formula, space group, system, theory, bulk modulus K [GPa], observed
cubic barium metastannate, No. 221, -, DFT (PBEsol), 152, "bulk modulus 178 GPa (cubic perovskite, powder, high-pressure x-ray diffraction)"
B1 lanthanum monotelluride, -, -, DFT (PBEsol), 62, bulk modulus 60.6 GPa
trigonal SrSi2 (strontium disilicide), No. 164, -, DFT (r2SCAN), 60, "SrSi2 (SrSi2 type, P4332): bulk modulus 50.3 GPa"
delafossite copper aluminum dioxide, No. 166, -, PET-OMAD-S (machine-learned potential), 180, bulk modulus 200 GPa (high-pressure X-ray diffraction)
wurtzite ZnS, P63mc, +3% biaxial strain in the (0001) plane, DFT (PBEsol), 66, unstrained ZnS (P63mc): bulk modulus 76 GPa (single crystal)
beta-F2Pb, -, -, DFT (PBEsol), 77, "bulk modulus 61.1 GPa (cubic, 300 K)"
orthorhombic silicon(IV) sulfide, No. 72, (100) in-plane biaxial strain of +1.2%, PBE+D3(BJ), 16, -
rhombohedral In2PAs, No. 166, -, r2SCAN+D4, 81, -
LiInO2, I41/amd, -, PET-OMAD-S (machine-learned potential), 114, -
cubic PbBa3Se4, No. 221, -, DFT (PBEsol), 43, -
CdZn2Sb2, P-3m1, -, DFT (PBEsol), 55, -
cristobalite-type boron orthophosphate, -, -, DFT (PBEsol), 57, "bulk modulus 56 GPa (powder, high-pressure X-ray diffraction)"
tetragonal HgCdSe2, No. 115, -, PET-OMAD-S (machine-learned potential), 51, -
galena (PbS), Fm-3m, started as rocksalt, DFT-LDA, 67, "bulk modulus 58.6 GPa (295 K, Voigt-Reuss-Hill average of measured elastic constants)"
rhombohedral silver antimony ditelluride, -, -, DFT (PBEsol), 61, AgSbTe2 (Fm-3m): bulk modulus 45 GPa
KF, Fm-3m, at 15 GPa, DFT (PBEsol), 100, KF (Fm-3m) at ambient pressure: bulk modulus 30.5 GPa
NbCu2Ir, P4/mmm, -, PET-MAD-S 1.6 (machine-learned potential), 184, -
Ba2CuO2I, R-3m, -, PET-OMAD-S (machine-learned potential), 41, -
orthorhombic Al6TiTa, No. 65, -, DFT-LDA, 132, -
B2 CoAl, Pm-3m, at 12 GPa, PET-OMAD-S (machine-learned potential), 234, CoAl (Pm-3m) at ambient pressure: bulk modulus 162 GPa
zincblende indium monophosphide, No. 216, (111) in-plane biaxial strain of -0.75%, DFT (PBEsol), 70, unstrained InP (F-43m): bulk modulus 71.1 GPa
NiAs-type nickel bismuthide, -, -, DFT (PBEsol), 106, -
wurtzite beryllium selenide, -, -, DFT (PBEsol), 80, BeSe (F-43m): bulk modulus 92.2 GPa
rhombohedral ZnMgTe2, No. 160, -, DFT (PBEsol), 42, -